First-principles data

1. α-quartz silica (space group P3221, no. 154), under uniaxial strain of +2% in the [0001] direction: DFT (PBE) mean transverse strain -0.230 %
2. TeMoO6 (space group Cmcm, no. 63): HSE06@PBE (remark: doubtful: the step to a band edge, which was taken from another method's bands, may not hold here) computed band gap 1.71 eV
3. IrMnO4 (space group Cmmm, no. 65): rSCAN (remark: not the ground state; doubtful: it includes the strain energy of another functional's geometry) energy of formation -1.47 eV/atom
4. LiAlNCl (space group R3m, no. 160): DFT-LDA (remark: doubtful) hole mass (harmonic mean over directions) 1.100 m_e
5. ordered AlAs0.5Sb0.5 (space group R3m, no. 160): PBEsol+D3(BJ) volume 25.6 Å³/atom
6. cubic strontium titanate: DFT (PBE) volume 12.3 Å³/atom; vs experimental value: volume = 11.91 Å³/atom (diffraction)
7. hafnium nickel tin half-Heusler: DFT-LDA volume 18.0 Å³/atom; vs experimental value: volume = 18.76 Å³/atom (diffraction)
8. PbZn4Se5 (space group I4/mmm, no. 139), external pressure of 4 GPa: DFT (PBEsol) change in volume -5.043 %